{"formula": "wurtzite H₄NF", "case": "O_N center, 12.5% O", "xc": "DFT-PBE", "calculated widest band gap in the vicinity of the Fermi level [eV]": 5.752, "calculated gap between the highest occupied and lowest unoccupied levels [eV]": 0.000}
{"formula": "BiSbTe₃", "case": "two-dimensional crystal", "xc": "HSE03", "calculated widest band gap in the vicinity of the Fermi level [eV]": 1.016, "calculated gap between the highest occupied and lowest unoccupied levels [eV]": 1.016}
{"formula": "Ba₃ZrSn₂O₉", "sg": "P-3m1, trigonal", "xc": "PBEsol0", "calculated widest band gap in the vicinity of the Fermi level [eV]": 5.225, "calculated gap between the highest occupied and lowest unoccupied levels [eV]": 5.225}
{"formula": "ordered Sn₀.₁Si₀.₄Ge₀.₅", "sg": "I-4m2, tetragonal", "case": "Ga_Si center (site 1 of 2), 1 in 12", "xc": "BLYP", "calculated widest band gap in the vicinity of the Fermi level [eV]": 0.288, "calculated gap between the highest occupied and lowest unoccupied levels [eV]": 0.000}
{"formula": "ordered WSe₁.₅Te₀.₅", "sg": "P3m1, trigonal", "case": "Sb_Se center (site 2 of 3), 8.33% Sb", "xc": "WC", "calculated widest band gap in the vicinity of the Fermi level [eV]": 0.546, "calculated gap between the highest occupied and lowest unoccupied levels [eV]": 0.000}
{"formula": "MoSTe", "sg": "Cm, monoclinic", "xc": "DFT-r2SCAN", "calculated widest band gap in the vicinity of the Fermi level [eV]": 0.761, "calculated gap between the highest occupied and lowest unoccupied levels [eV]": 0.761}
{"formula": "Mg₂TiGeO₆", "sg": "R3, rhombohedral", "case": "neutral Mg_Ti center, 40-atom cell", "xc": "optB86b-vdW", "calculated widest band gap in the vicinity of the Fermi level [eV]": 3.167, "calculated gap between the highest occupied and lowest unoccupied levels [eV]": 0.000}
{"formula": "Pb₃ZrTi₂O₉", "sg": "P4mm, tetragonal", "xc": "vdW-DF-C09", "calculated widest band gap in the vicinity of the Fermi level [eV]": 1.891, "calculated gap between the highest occupied and lowest unoccupied levels [eV]": 1.891}
{"formula": "ordered AlP₀.₇₅As₀.₂₅", "sg": "Pm, monoclinic", "case": "Zn_Al center (site 4 of 4), 25% Zn", "xc": "DFT (LDA)", "calculated widest band gap in the vicinity of the Fermi level [eV]": 1.319, "calculated gap between the highest occupied and lowest unoccupied levels [eV]": 0.000}
{"formula": "YSc2InN4", "sg": "P2/m", "case": "neutral In vacancy, 32-atom cell", "xc": "DFT-PBEsol", "calculated widest band gap in the vicinity of the Fermi level [eV]": 0.803, "calculated gap between the highest occupied and lowest unoccupied levels [eV]": 0.000}
{"formula": "boron subphosphide", "sg": "R-3m, rhombohedral", "lab value": "band gap 3.35 eV", "xc": "SCAN", "calculated widest band gap in the vicinity of the Fermi level [eV]": 2.678, "calculated gap between the highest occupied and lowest unoccupied levels [eV]": 2.678}
{"formula": "cubic perovskite potassium magnesium fluoride", "xc": "LDA+U", "calculated widest band gap in the vicinity of the Fermi level [eV]": 7.281, "calculated gap between the highest occupied and lowest unoccupied levels [eV]": 7.281}
{"formula": "titanium tetrabromide", "sg": "C2/c, monoclinic", "case": "S_Br center (1-fold site), 12.5% S", "xc": "DFT (LDA)", "calculated widest band gap in the vicinity of the Fermi level [eV]": 0.554, "calculated gap between the highest occupied and lowest unoccupied levels [eV]": 0.000}
{"formula": "ordered AlP₀.₅As₀.₅", "sg": "R3m, rhombohedral", "xc": "r2SCAN+D3(BJ)", "calculated widest band gap in the vicinity of the Fermi level [eV]": 1.734, "calculated gap between the highest occupied and lowest unoccupied levels [eV]": 1.734}
{"formula": "CdZn₅O₆", "sg": "P3m1, trigonal", "xc": "DFT-HSE06", "calculated widest band gap in the vicinity of the Fermi level [eV]": 1.719, "calculated gap between the highest occupied and lowest unoccupied levels [eV]": 1.719}
{"formula": "zinc-blende ZnS", "sg": "F-43m", "case": "O substituting for S, 1 in 16", "lab value": "undoped ZnS (sphalerite, F-43m): band gap 3.6 eV (at Γ)", "xc": "HSE06@PBE", "calculated widest band gap in the vicinity of the Fermi level [eV]": 2.911, "calculated gap between the highest occupied and lowest unoccupied levels [eV]": 2.911}